First-principles data

| Crystal | Symmetry | Functional | Remark | Result | experiment |
|---|---|---|---|---|---|
| KAgZnO2 | No. 63 | DFT-HSE06 | - | theoretical band gap E_g 2.01 eV | - |
| FeCoPt | No. 107 | DFT-PBE | - | E_f -0.08 eV/atom | - |
| Y2Fe3Si | P63/mmc | DFT-r2SCAN | - | mass density 6.23 g cm⁻³; E_hull (compound itself excluded from the hull) 88 meV per atom; cohesive energy of the solid 4.75 eV/atom; DOS at the Fermi level 0.12 per eV per atom | - |
| MnSeO4 (manganese selenate) | No. 82 | r2SCAN+U | - | E_f -1.23 eV/atom | - |
| NaFeO2 (sodium ferrite) | No. 122 | DFT-PBE | - | E_f -1.51 eV/atom | NaFeO2 (orthorhombic, Pna21): formation enthalpy = -698.3 kJ/mol (298 K) |
| CePt2B2 | No. 70 | DFT-r2SCAN | - | mass density 11.63 g cm⁻³; E_hull (compound itself excluded from the hull) 193 meV per atom; cohesive energy of the solid 6.22 eV/atom; DOS at the Fermi level 0.51 per eV per atom | - |
| DyNi2Si2 | I4/mmm | DFT-PBE | - | shear modulus 71 GPa; elastic modulus 182 GPa | - |
| PdCrCl6 | No. 146 | r2SCAN+U | the magnetic order is undecided | magnetic moment 0.25 μB per atom | - |
| Ga2SiTe | No. 122 | DFT-PBE | - | theoretical direct band gap 0.71 eV | - |
| hexagonal GST-147 | No. 164 | rev-vdW-DF2 | - | V/N 31.7 Å³ per atom | - |
| K2NiVCl6 | R-3 | r2SCAN+U | - | mass density 2.85 g cm⁻³; E_hull (compound itself excluded from the hull) 40 meV per atom | - |
| MoCl3 | P-1 | r2SCAN+rVV10 | - | theoretical direct band gap 2.14 eV | - |
| Fe3VS4 | Cc | r2SCAN+rVV10 | - | theoretical direct band gap 0.47 eV | - |
| NaY2CuS4 | No. 63 | DFT-HSE06 | - | theoretical direct band gap 2.00 eV | - |
| TiCl3 (titanium trichloride) | No. 65 | r2SCAN+U+rVV10 | - | mass density 2.26 g cm⁻³; E_hull (compound itself excluded from the hull) 218 meV per atom | TiCl3 (phase not stated): density = 2.71 g/cm³ |
| KHgF3 | No. 123 | DFT-HSE06 | - | theoretical direct band gap 5.14 eV | - |
| KBaMoF6 | No. 63 | DFT-PBE | - | magnetic moment 0.00 μB per atom | - |
| K2ZrP2 | No. 72 | DFT-PBE | - | magnetic moment 0.00 μB per atom | - |
| CuCrOCl2 | No. 15 | DFT-PBE | - | largest site-resolved magnetic moment 2.40 Bohr magnetons; magnetization 0.40 T; spin polarization ratio at the Fermi energy (absolute value) 100 %; magnetic energy difference ΔE = E_other − E_FM (lowest-energy other order) 4 meV per magnetic atom | - |
| Na6PdI8 | No. 12 | r2SCAN+rVV10 | - | E_f -1.16 eV/atom | - |
| Li6Zr2O7 | C2/c | DFT-r2SCAN | - | E_f -2.78 eV/atom | - |
| Sm2Bi | P-62m | DFT-r2SCAN | - | E_f -0.78 eV/atom | - |
| InAsF6 | R-3m | r2SCAN+U | - | magnetic moment 0.00 μB per atom | - |
| Ni2SiO4 (nickel orthosilicate) | No. 147 | r2SCAN+U | - | mass density 4.92 g cm⁻³ | Ni2SiO4 (olivine, Pnma): density = 4.917 g/cm³ (X-ray density) |
| PbLa3Se3 | C2 | DFT-HSE06 | - | theoretical band gap E_g 0.24 eV | - |
| Rb2NaOsO6 | No. 42 | r2SCANh | - | largest site-resolved magnetic moment 0.83 Bohr magnetons; magnetization 0.00 T; magnetic energy difference ΔE = E_other − E_FM (lowest-energy other order) 0.0 meV per magnetic atom | - |
| Co3Se2 | No. 134 | DFT-r2SCAN | - | V/N 16.3 Å³ per atom | - |
| Tb3Ni13B2 | No. 191 | DFT-PBE | - | V/N 12.9 Å³ per atom | volume = 12.86 Å³/atom (diffraction) |
| Li4SnS4 (lithium orthothiostannate) | No. 121 | DFT-r2SCAN | - | mass density 2.37 g cm⁻³; cohesive energy of the solid 3.54 eV/atom | Li4SnS4 (orthorhombic, Pnma): density = 2.6 g/cm³ (100 K, X-ray density) |
| LaIr2Be2 | No. 139 | DFT-r2SCAN | - | theoretical band gap E_g 0.00 eV | - |
| kosmochlor (NaCrSi2O6) | - | r2SCAN+U | - | V/N 10.5 Å³ per atom | volume = 10.50 Å³/atom (297 K, diffraction) |
| Na2Ti2TeO8 | C2/m | r2SCAN+rVV10 | - | V/N 12.7 Å³ per atom | - |